Formula, Space group, Case, Theory, Computed band gap [eV], measured
ordered Zr₀.₅Ti₀.₅Si, Pmn2₁, -, PBE, 0.0, -
Bi₂S₃, -, "2D slab, 2L, θ = 0°, S aligned over a deeper S atom", HSE06@PBE, 1.3, -
WMo₂, Fmmm, -, LAK, 0.0, -
Mo2W2SeTe7, Pm, 2 + 2 superlattice, HSE06@PBE, 1.1, -
ordered HfSTe₀.₅Se₀.₅, P3m1, superlattice with a 3 + 3 repeat, PBE+D3(BJ), 0.0, -
wurtzite GaN, P63mc, -, GW (G0W0 from PBE), 2.6, "band gap = 3.4 eV (wurtzite, at Γ)"
CuTaO₃, R3̄c, -, HSE06, 2.0, "band gap = 2.23 eV (powder, diffuse reflectance)"
ordered SnTe₀.₂₅Se₀.₂₅S₁.₅, C2, superlattice with a 2 + 2 repeat, HSE06@PBE, 2.3, -
B₄AsPSb₂, R3m, superlattice with a 1 + 1 repeat, LDA, 0.5, -
PdBrCl, R3m, superlattice with a 1 + 1 repeat, r²SCAN+rVV10, 0.0, -
TiCoSi, Pnma, -, PBE, 0.0, -
Al2O3, Cmc21, -, GLLB-SC, 8.1, "Al2O3 (α, R-3c): band gap = 8.8 eV (direct)"